DFT results

GGA-PBEsol run on ZnCdSiGeO6 in R3 finished: atomic volume = 9.5 Å³/atom
r2SCAN+D4 run on AgTeSe2 in I4/mmm finished: atomic volume = 23.1 Å³/atom
PW91 run on C in Fd-3m finished: atomic volume = 5.8 Å³/atom [expt.: volume 5.67 Å³/atom (diffraction)]
PET-OMat-S (machine-learned potential) run on RuIr in P4/mmm finished: atomic volume = 14.1 Å³/atom
PET-OMat-S (machine-learned potential) run on La2ScFeO6 in P-6m2 (remark: not the ground state) finished: atomic volume = 14.9 Å³/atom
GGA-PBE run on ZrSnSi2O8 in I-4m2 finished: atomic volume = 11.1 Å³/atom
optB88-vdW run on IrAsI in P3m1 finished: atomic volume = 24.6 Å³/atom
GGA-PBEsol run on In3Ga3P3Sb2As in Cm finished: atomic volume = 25.8 Å³/atom
DFT-LDA run on PdPt2Co3O6 in C2/m finished: atomic volume = 9.8 Å³/atom
MACE-MPA-0+D3(BJ) (machine-learned potential) run on Al3PAs2 in P3m1 finished: atomic volume = 21.8 Å³/atom
r2SCAN meta-GGA run on C40 chromium disilicide finished: atomic volume = 11.6 Å³/atom [expt.: volume 12.02 Å³/atom (diffraction)]
MACE-MPA-0 (machine-learned potential) run on ScAlNb2O8 in C222 finished: atomic volume = 12.9 Å³/atom
DFT-LDA run on palladium ditelluride in Pa-3 finished: atomic volume = 23.1 Å³/atom [expt.: PdTe2 (P-3m1): volume 23.90 Å³/atom (113 K, diffraction)]
PBE+D3(BJ) run on skippenite (Bi2Se2Te) in R-3m finished: atomic volume = 29.8 Å³/atom [expt.: volume 29.43 Å³/atom (diffraction)]
GGA-PBE run on In3GaSb4 in P-43m finished: atomic volume = 35.3 Å³/atom
revPBE run on yttrium orthoaluminate in R-3c finished: atomic volume = 10.6 Å³/atom [expt.: YAlO3 (P63/mmc): volume 12.34 Å³/atom (diffraction)]
MACE-MPA-0+D3(BJ) (machine-learned potential) run on β-quartz silica finished: atomic volume = 13.8 Å³/atom [expt.: volume 13.23 Å³/atom (diffraction)]
GGA-PBE run on ordered Pt2Si0.5Ge0.5 in Cmmm finished: atomic volume = 16.4 Å³/atom
Stillinger-Weber (force field) run on sphalerite zinc telluride finished: atomic volume = 28.4 Å³/atom [expt.: volume 28.22 Å³/atom (diffraction)]
r2SCAN meta-GGA run on YSc3AlGaN6 in C2 finished: atomic volume = 11.4 Å³/atom
r2SCAN meta-GGA run on rock-salt ScN in Fm-3m finished: atomic volume = 11.5 Å³/atom [expt.: volume 10.94 Å³/atom (diffraction)]
EAM (force field) run on Cu in Fm-3m finished: atomic volume = 11.8 Å³/atom [expt.: volume 11.81 Å³/atom (diffraction)]
PET-OMAD-S (machine-learned potential) run on ordered Sn0.25Si0.25Ge0.5 in R3m finished: atomic volume = 24.7 Å³/atom
PET-MAD-S 1.6+D3(BJ) (machine-learned potential) run on wurtzite GaN in P63mc finished: atomic volume = 11.3 Å³/atom [expt.: volume 11.52 Å³/atom (diffraction)]